Ge9 Si1 [I-4m2] (+2.4% shear strain between [001] and [100]) was studied in GFN1-xTB (tight binding), where its computed band gap equals 0.00 eV. Within PBE, Co2 Mn1 Pd1 [P4mm] (+1.5% uniaxial strain along [001], other dimensions held) is found to have a computed band gap of 0.00 eV. Ag1 Cl6 In1 K2 [Fm-3m] was studied in LDA, where its ΔEf equals -1.48 eV/atom. C1 Sn1 [P6_3mc] (+3% biaxial strain in the (0001) plane) was studied in LDA, where its hole effective mass (harmonic mean over directions) equals 0.176 m0. Within PBE, orthorhombic PtSi [Pnma] (+1.5% shear strain between [001] and [100]) is found to have an avg. NN distance rNN of 2.437 Å, a distance from silicon to the closest atom in its first coordination shell of 2.423 Å and a first-shell Si bond distance (max.) of 2.893 Å. Si1 Sn1 [P3m1] (-1.5% biaxial strain in the (0001) plane) was studied in PBE (remark: doubtful: the gap is so narrow that the bands may be inverted), where its electron effective mass equals 0.16 m0. Cl2 Li5 P1 S4 [Amm2] (+1% biaxial strain in the (001) plane) was studied in PET-OMAD-S (machine-learned potential), where its total energy per atom referenced to zero strain equals 0.727 meV/atom and its average of the two in-plane principal stresses (tension taken as positive) equals 0.608 GPa. Within HSE06, La4 O12 Ti3 [R-3] is found to have a computed band gap of 4.53 eV. As measured, it has a band gap of 3.9 eV (powder, diffuse reflectance). GeTiO4 [Cmmm] was studied in r2SCAN, where its polycrystalline shear wave velocity equals 5.086 km/s and its Debye temperature derived from elastic moduli equals 784.8 K. Si2 Sn3 [Cm] (-1% biaxial strain in the (001) plane) was studied in r2SCAN, where its cell volume per atom equals 28.1 Å^3/atom. B20 CoSi (+2% uniaxial strain along [001]) was studied in PBE, where its lowest zone-centre optic mode frequency (negative when imaginary) equals 179.7 cm-1. Within PBE, Al1 Lu1 O3 [P6_3/mmc] is found to have an electron effective mass of 0.36 m0.